First-principles data

GGA-PBEsol gives Nb2AlC MAX phase (P63/mmc) a lattice constant a of 3.0921 angstrom and a c lattice constant of 13.845 angstrom. As measured, Nb2AlC (P63/mmc) has a = 3.1, c = 13.8 Å (MAX phase).

r²SCAN gives K4P3 (#63) (a is the shortest and c the longest lattice vector) (remark: without dispersion, so weakly bound layers or chains may lie too far apart) a lattice constant a of 4.982 angstrom, a b lattice parameter of 11.327 angstrom and a c lattice constant of 14.883 angstrom. In the lab, it shows a = 5.049, b = 11.197, c = 14.788 Å (diffraction, on the paper's own axes).

GGA-PBEsol gives layered hexagonal phase of Al0.67Sc0.33N with a lanthanum cation fraction of 8.33%, constrained to stay flat (unstressed, disorder represented by a single Al28Sc16La4N48 quasirandom cell) (remark: not checked against measurements) an a of 3.526 angstrom and a c-axis lattice constant of 4.381 angstrom.

LDA gives TiO2 (anatase, 8 f.u.) with 2 of the Ti sites occupied by Y and 1 of the O sites vacant (most stable of the configurations tested, unstressed, P1 space group, axes in the ideal anatase setting with a ≤ b) (remark: not checked against measurements; the anatase cell is probably only metastable; the anatase cell is partly reconstructed) a lattice constant a of 3.591 angstrom, a b-axis lattice constant of 3.750 angstrom, a c lattice parameter of 10.485 angstrom, a formula unit volume Vfu of 35.14 Å3 and a max. cell-angle deviation from 90° of 4.6 °.

r²SCAN+rVV10 gives LaAlO3 perovskite ((001) film at +1% biaxial strain, space group Imma, pseudocubic axes a ≤ b) (remark: not checked against measurements) a lattice constant a of 3.819 angstrom, a b-axis lattice constant of 3.819 angstrom, a c lattice parameter of 3.749 angstrom, a formula unit volume Vfu of 54.67 Å3 and a ⟨B–X–B⟩ angle (B = octahedral cation, X = bridging anion) of 170.1 °.

HSE predicts that wurtzite GaN with B on 4.17% of the cation sites (stress-free, one quasi-random Ga46B2N48 cell) (remark: not checked against measurements) has an a of 3.158 angstrom and a c-axis lattice constant of 5.136 angstrom.

GGA-PBEsol predicts that a perovskite (BaTiO3)_8 cell with La occupying 2 of the Ba positions and 1 more left vacant (stress-free monoclinic Cm phase, most stable ordering found, pseudocubic frame with a ≤ b ≤ c) (remark: not checked against measurements) has a lattice constant a of 3.935 angstrom, a b-axis lattice constant of 3.940 angstrom, a c lattice parameter of 3.940 angstrom, a formula unit volume Vfu of 61.07 Å3, a ⟨B–X–B⟩ angle (B = octahedral cation, X = bridging anion) of 171.4 ° and a max. cell-angle deviation from 90° of 0.1 °.

r²SCAN+rVV10 gives wurtzite GaN alloyed with B at 25% of the cation sites (unstressed, disorder represented by a single Ga36B12N48 quasirandom cell) (remark: not checked against measurements) an a of 3.019 angstrom and a c-axis lattice constant of 4.964 angstrom.

r²SCAN predicts that (Mg, O)-codoped AlN in the layered hexagonal structure (buckling fixed at zero, 4.17% cation and 4.17% anion substitution, respectively) (unstressed, disorder represented by a single Al46Mg2N46O2 quasirandom cell) (remark: not checked against measurements) has an a of 3.299 angstrom and a c-axis lattice constant of 4.152 angstrom.

r²SCAN predicts that Ba- and W-codoped o-ZrO2 (Pca2₁), Ba at 6.25% and W at 6.25% of the cation sublattice (unstressed, disorder represented by a single Zr28Ba2W2O64 quasirandom cell) (remark: not checked against measurements; the polar phase is strongly distorted) has an a of 5.361 angstrom, a b lattice parameter of 5.131 angstrom and a c-axis lattice constant of 5.161 angstrom.

GGA-PBEsol predicts that wurtzite GaN alloyed with Lu at 33.3% of the cation sites ((0001) thin film under +1% biaxial strain, one quasirandom Ga32Lu16N48 supercell) (remark: not checked against measurements) has an a of 3.393 angstrom and a c-axis lattice constant of 5.208 angstrom.

r²SCAN gives calcium and titanium co-doped zinc blende AlN, 25 at.% Ca and 25 at.% Ti on the cation sublattice (unstressed, disorder represented by a single Al24Ca12Ti12N48 quasirandom cell) (remark: not checked against measurements) an a of 4.640 angstrom.